According to PET-OMat-S (machine-learned potential), ZnBa2 (space group I4/mmm, #139) has a formation energy from the elements of -0.1 eV atom⁻¹.
At the AM05 level, NiRhTa6 (space group Pm-3, #200) (remark: doubtful: it includes the strain energy of another functional's geometry) shows a formation energy from the elements of -0.2 eV atom⁻¹.
At the r2SCAN+D3(BJ)-ATM level, Al16Ir2Ti3Hf (space group I4mm, #107) shows a formation energy from the elements of -0.5 eV atom⁻¹.
At the r2SCAN+SOC level, Zn2HfSc (space group P4/mmm, #123) (remark: doubtful: it includes the strain energy of another functional's geometry) shows a formation energy from the elements of -0.3 eV atom⁻¹.
According to N12, Zn4Rh5Si (space group P4/mmm, #123) (remark: doubtful: it includes the strain energy of another functional's geometry) has a formation energy from the elements of -0.6 eV atom⁻¹.
At the r2SCAN meta-GGA level, Pb2Co3Ir3Mn3Si (space group Imm2, #44) shows a formation energy from the elements of -0.1 eV atom⁻¹.
According to MACE-MPA-0 (machine-learned potential), Ni6MgAs4 (space group P-6m2, #187) has a formation energy from the elements of -0.3 eV atom⁻¹.
According to SevenNet-l3i5 (machine-learned potential), SnMn3N (space group Cmcm, #63) has a formation energy from the elements of -0.2 eV atom⁻¹.
According to DFT (PBEsol), PbCsI3 (space group Cmcm, #63) has a formation energy from the elements of -1.2 eV atom⁻¹. In experiments on PbCsI3 (Pnma), the formation enthalpy is -538.9 kJ/mol (solution calorimetry in DMSO).
At the DFT-LDA level, CaGeO3 perovskite (space group Pnma, #62) (remark: doubtful: it includes the strain energy of another functional's geometry) shows a formation energy from the elements of -2.7 eV atom⁻¹. In the lab, CaGeO3 (P-1) shows a formation enthalpy of -1280 kJ/mol (298 K, thermochemical tables).
According to HSE06 hybrid DFT, AgTl4RbO2S (space group P4/mmm, #123) (remark: doubtful: it includes the strain energy of another functional's geometry) has a formation energy from the elements of -0.3 eV atom⁻¹.
According to HSE06 hybrid DFT, HgCdAg2Rb2Se4 (space group C222, #21) has a formation energy from the elements of -0.7 eV atom⁻¹.